- HfO2 [P42/nmc]: DFT (PBE) isotropic shear modulus μ (Hill approximation) 48.22 GPa, Young's modulus (Voigt–Reuss–Hill average) 132.8 GPa, relative energy E_rel (reference: P21/c structure) 55.44 meV atom⁻¹, polycrystalline Poisson's ratio ν (Hill average) 0.377; vs measured: HfO2 (P21/c): shear modulus = 109.2 GPa (powder, sonic resonance at room temperature), Young's modulus = 283.6 GPa (powder, sonic resonance at room temperature); HfO2 (phase not stated): Poisson's ratio = 0.25 (bulk value)
- cubic RbCdF3 [Pm-3m], on the lattice of KCdF3: DFT (PBEsol) (remark: without LO-TO splitting) top zone-centre optical mode 436 1/cm
- high cristobalite (SiO₂), +3.6% uniaxial strain along [001], other dimensions held: DFT (PBE) E_strain 11.57 meV atom⁻¹, uniaxial stress σ (positive in tension) 5.922 GPa
- ZnBeSeTe [#25], +2.4% biaxial strain in the (100) plane: PBE+D3(BJ) (remark: doubtful) ε∞ (isotropic average) 7.045
- MnZnSeTe [#166]: PET-OMat-S (machine-learned potential) average volume per atom 21.8 Å3/atom
- SnGeSiN₄ [#6], -0.5% biaxial strain in the (100) plane: DFT (PBE) d_max from Si to its first coordination shell 1.832 Å, strain perpendicular to the (100) plane 0.391 %
- Mg₄Cd₃S₄Se₃ [#160], -1.2% biaxial strain in the (11-20) plane: DFT-LDA reciprocal of the direction-averaged inverse hole effective mass 0.446 m0
- ZrHfSr₂O₆ [#38]: DFT (PBE) (remark: doubtful) reciprocal of the direction-averaged inverse hole effective mass 1.351 m0
- Hf5ZrCN5 [Cm]: DFT (r2SCAN) near-Fermi-level density of states (DOS, window half-width ≈ 0.4 eV) 0.274 states/eV per atom
- Ta₂LiKO₆ [#146]: DFT (PBE) average volume per atom 12.9 Å3/atom
- AlB2P3 [P-6m2]: PBE+D3(BJ) ρ_calc 2.549 g/cc, mean nearest-neighbor separation 2.006 Å, lattice constant a 3.225 Å, lattice parameter c 20.47 Å, mean P-site bond distance (CN = 3) 2.035 Å
- rutile WO2 [P42/mnm]: LAK (remark: doubtful) near-Fermi-level density of states (DOS, window half-width ≈ 0.2 eV) 0.239 states/eV per atom